With DFT-PBEsol, we obtain for dicobalt silicide [P63/mmc] a mean atomic volume of 10 A^3/atom. Experiment gives Co2Si (Pnma) a volume of 10.89 Å³/atom (diffraction).